Calculated properties

Calculations on ordered HgSiS1.5Te1.5 [C2/m, monoclinic] with rev-vdW-DF2 yield a mass per unit volume of 6.190 g/cc, a mean nearest-neighbour distance of 2.481 angstrom, a lattice constant a of 18.10 angstrom, a b of 3.765 angstrom, a c-axis length of 8.037 angstrom and an interaxial angle β in the conventional cell of 113.5 °.
Calculations on Co3Mn [Pm-3m, cubic] with DFT (PBEsol) yield a mass per unit volume of 9.494 g/cc, a mean nearest-neighbour distance of 2.429 angstrom, a lattice constant a of 3.435 angstrom and an average distance from the Mn site to its 12 nearest neighbors of 2.429 angstrom.
With DFT (PBEsol), we obtain for Fe [P4_132, cubic] a mass per unit volume of 8.606 g/cc, a mean nearest-neighbour distance of 2.358 angstrom, a lattice constant a of 5.995 angstrom and an average distance from the Fe site to its 12 nearest neighbors of 2.479 angstrom. Measurements on Fe (Im-3m) find a density of 7800 kg/m³, or 7.8 g/cm³ (purified).
Calculations on NiSnO3 [R-3] with r2SCAN meta-GGA yield a mass per unit volume of 6.727 g/cc, a mean nearest-neighbour distance of 2.040 angstrom, a lattice constant a of 5.259 angstrom, a c-axis length of 13.94 angstrom and an average distance from the Ni site to its 6 nearest neighbors of 2.095 angstrom.
Calculations on ordered Hg0.5Zn0.5Se [R3m, rhombohedral] with r2SCAN+D3(BJ) yield a mass per unit volume of 6.876 g/cc, a mean nearest-neighbour distance of 2.496 angstrom, a lattice constant a of 4.148 angstrom, a c-axis length of 20.61 angstrom and a closest interatomic contact involving mercury of 2.629 angstrom.
Calculations on ordered PbZr0.5Ti0.5O3 [P4mm, tetragonal] with DFT (PBEsol) yield a mass per unit volume of 7.967 g/cc, a mean nearest-neighbour distance of 2.035 angstrom, a lattice constant a of 5.628 angstrom, a c-axis length of 4.273 angstrom and a closest interatomic contact involving lead of 2.518 angstrom.
With DFT (PBE), we obtain for 2H-GaSb a mass per unit volume of 5.296 g/cc, a mean nearest-neighbour distance of 2.688 angstrom, a lattice constant a of 4.381 angstrom, a c-axis length of 7.224 angstrom and an average distance from the Sb site to its 4 nearest neighbors of 2.692 angstrom. In experiments on GaSb (zincblende, F-43m), the density is 5.613 g/cm³.
Calculations on V3Te4 [C2/m] with DFT (PBEsol) yield a mass per unit volume of 7.486 g/cc, a mean nearest-neighbour distance of 2.644 angstrom, a lattice constant a of 13.98 angstrom, a b of 3.561 angstrom, a c-axis length of 6.568 angstrom and an interaxial angle β in the conventional cell of 115.9 °. As measured, V3Te4 (C2/m) has a = 14.099, b = 3.715, c = 6.687 Å (single crystal, single-crystal diffraction, on the paper's own axes).
Calculations on Sn2SiC3 [Cm] with DFT (PBEsol) yield a mass per unit volume of 5.004 g/cc, a mean nearest-neighbour distance of 1.882 angstrom, a lattice constant a of 15.35 angstrom, a b of 2.853 angstrom, a c-axis length of 4.800 angstrom and an interaxial angle β in the conventional cell of 107.8 °.
With r2SCAN meta-GGA, we obtain for ordered Mg0.5Zn0.5O [P3m1, trigonal] a mass per unit volume of 4.274 g/cc, a mean nearest-neighbour distance of 1.971 angstrom, a lattice constant a of 3.262 angstrom, a c-axis length of 5.129 angstrom and a closest interatomic contact involving zinc of 1.982 angstrom.
Calculations on ZnRh2O4 [Fd-3m] with r2SCAN meta-GGA yield a mass per unit volume of 7.166 g/cc, a mean nearest-neighbour distance of 2.011 angstrom, a lattice constant a of 8.533 angstrom and an average distance from the Zn site to its 4 nearest neighbors of 1.994 angstrom. Measurements on it find a = 8.52 Å (spinel).
Calculations on WTaO4 [Cmmm, orthorhombic] with DFT (PBEsol) yield a mass per unit volume of 10.45 g/cc, a mean nearest-neighbour distance of 1.995 angstrom, a lattice constant a of 7.005 angstrom, a b of 7.048 angstrom, a c-axis length of 2.760 angstrom and an average distance from the Ta site to its 6 nearest neighbors of 2.043 angstrom.
Calculations on Hf2SnSiO8 [Imm2] with r2SCAN meta-GGA yield a mass per unit volume of 7.874 g/cc, a mean nearest-neighbour distance of 1.911 angstrom, a lattice constant a of 6.568 angstrom, a b of 6.574 angstrom and a c-axis length of 12.34 angstrom.
With DFT (PBE), we obtain for AlGaNSb [Pmc2_1, orthorhombic] a mass per unit volume of 5.145 g/cc, a mean nearest-neighbour distance of 2.152 angstrom, a lattice constant a of 3.294 angstrom, a b of 6.994 angstrom, a c-axis length of 6.513 angstrom and an average distance from the Sb site to its 4 nearest neighbors of 2.759 angstrom.
Calculations on ordered Cd0.75Hg0.25S0.25Te0.75 [Pmm2, orthorhombic] with DFT (PBEsol) yield a mass per unit volume of 6.239 g/cc, a mean nearest-neighbour distance of 2.671 angstrom, a lattice constant a of 4.485 angstrom, a b of 8.996 angstrom, a c-axis length of 6.285 angstrom and an average distance from the Cd site to its 4 nearest neighbors of 2.755 angstrom.
With r2SCAN meta-GGA, we obtain for PbGe15 [P3m1] a mass per unit volume of 5.639 g/cc, a mean nearest-neighbour distance of 2.480 angstrom, a lattice constant a of 4.049 angstrom, a c-axis length of 26.90 angstrom and an average distance from the Pb site to its 4 nearest neighbors of 2.649 angstrom.